crystal; symmetry; case; theory; remark; result; expt.
InSe; I4/mmm; +1% biaxial strain in the (001) plane; r2SCAN+D3(BJ); -; near-Fermi-level density of states (DOS, window half-width ≈ 0.2 eV) 0.040 states/eV per atom; -
rhombohedral ordered Sn0.4Si0.2Ge0.4; R3m; -1.2% (0001) biaxial strain; BLYP; -; near-Fermi-level density of states (DOS, window half-width ≈ 0.2 eV) 0.088 states/eV per atom; -
orthorhombic HfMo5; Cmmm; -; hybrid DFT (HSE06); -; "near-Fermi-level density of states (DOS, window half-width ≈ 0.2 eV) 0.373 states/eV per atom; G_Hill 111.1 GPa; E_VRH 289.4 GPa; ν_VRH 0.303; longitudinal sound velocity v_l (polycrystalline) 5.899 km/s; transverse acoustic velocity v_T in polycrystalline form 3.138 km/s"; -
monoclinic Hg3SbI3; Pm; -; TASK; -; effective mass of electrons 0.09 m_0; -
triclinic ordered In0.5Al0.25Ga0.25S; P1; -; DFT (PBEsol); -; relative energy taking the C2 atomic ordering with 100% unlike-species pairs as zero -0.635 meV/atom; -
monoclinic SrWO4; P2/c; +3% axial strain along [001] at fixed cross-section; DFT (PBEsol); -; "m_h* (harmonic average over directions) 1.916 m_0; strain energy E_s 6.737 meV/atom; applied uniaxial stress (σ > 0 for tension) 5.402 GPa"; -
TaCo2Ni; I-4m2; +4.5% shear strain between [100] and [001]; rev-vdW-DF2; -; "near-Fermi-level density of states (DOS, window half-width ≈ 0.2 eV) 0.862 states/eV per atom; average v_F 2.227 10⁵ m/s; spin polarization around the Fermi energy -48.04 %; maximum local spin moment 0.906 Bohr magnetons"; -
monoclinic TaAg4; C2/m; -; r2SCAN-L; doubtful: it includes the strain energy of another functional's geometry; E_f 0.4 eV/atom; -
monoclinic ordered Ga0.5Al0.5N; C2/m; -; DFT (r2SCAN); -; effective mass of electrons 0.33 m_0; -
tetragonal Nb2MnIn; P4/mmm; -; DFT (r2SCAN); -; "a-axis lattice constant 2.955 Å; c-axis length 7.784 Å; calculated density 8.687 g/cm³; mean distance to the closest neighbouring atom 2.696 Å; shortest In–neighbor distance in the first coordination shell 2.955 Å; longest center-to-vertex distance in the In coordination polyhedron 3.128 Å"; -
orthorhombic ordered Ta0.5Nb0.5O2; Pmn2_1; -; MACE-MPA-0 (machine-learned potential); -; mean atomic volume 12 Å³/atom; -
orthorhombic WIrCo2; Cmcm; +0.8% (010) biaxial strain; DFT (PBEsol); -; "longest center-to-vertex distance in the W coordination polyhedron 2.667 Å; strain along the (010) plane normal -0.575 %"; -
alpha-WB; -; under 10 GPa; SG4; -; mean atomic volume 10 Å³/atom; WB (I41/amd) at ambient pressure: volume = 10.27 Å³/atom (diffraction)
tetragonal Ti2TaMn3; P4/mmm; -; mBEEF; doubtful: it includes the strain energy of another functional's geometry; E_f -0.1 eV/atom; -
PtInSi; P4/nmm; +1.5% uniaxial strain along [110]; vdW-DF2; -; near-Fermi-level density of states (DOS, window half-width ≈ 0.2 eV) 0.339 states/eV per atom; -
cubic MoZn12; Im-3; -; DFT (PBEsol); -; near-Fermi-level density of states (DOS, window half-width ≈ 0.4 eV) 0.320 states/eV per atom; -
TlAgMnSnCl6; R3; on the lattice of TlAgMnSnBr6; DFT (r2SCAN); -; "spectral reflectance at 589 nm 11.83 %; 589 nm refractive index 2.049; extinction coefficient at 589 nm 0.000; 193 nm refractive index 1.908; extinction coefficient at 193 nm 1.224"; -
tetragonal V2CoNiSi2; P-4m2; -0.5% (001) biaxial strain; DFT (PBEsol); -; mean atomic volume 13 Å³/atom; -
Mg2Hg2ZnTe5; R3m; -; hybrid DFT (HSE06); -; calculated bandgap 0.0 eV; -
tetragonal Hf4FeZn3; P4/mmm; spin-unpolarized; DFT (PBEsol); -; "near-Fermi-level density of states (DOS, window half-width ≈ 0.4 eV) 0.604 states/eV per atom; energy difference E − E(FM start) 49.68 meV per Fe atom"; -
Ag3Sb2; Ibam; -; DFT (r2SCAN); -; "calculated density 8.325 g/cm³; mean distance to the closest neighbouring atom 2.811 Å; a-axis lattice constant 6.773 Å; cell length b 11.43 Å; c-axis length 5.842 Å; average Ag-site bond length (10 nearest neighbors) 3.066 Å"; -
tetragonal CdMnSi; P4/nmm; -; DFT (r2SCAN); not the ground state; E_f 0.0 eV/atom; -
AgAlGeS4; P1; -; DFT-LDA; doubtful; m_h* (harmonic average over directions) 0.948 m_0; -
rhombohedral Mg2HfGeO6; R3; uniaxially strained by +2.4% along [0001]; hybrid DFT (HSE06); -; "calculated minimum direct band gap 5.885 eV; m_h* (harmonic average over directions) 1.478 m_0; strain energy E_s 4.047 meV/atom; applied uniaxial stress (σ > 0 for tension) 5.412 GPa"; -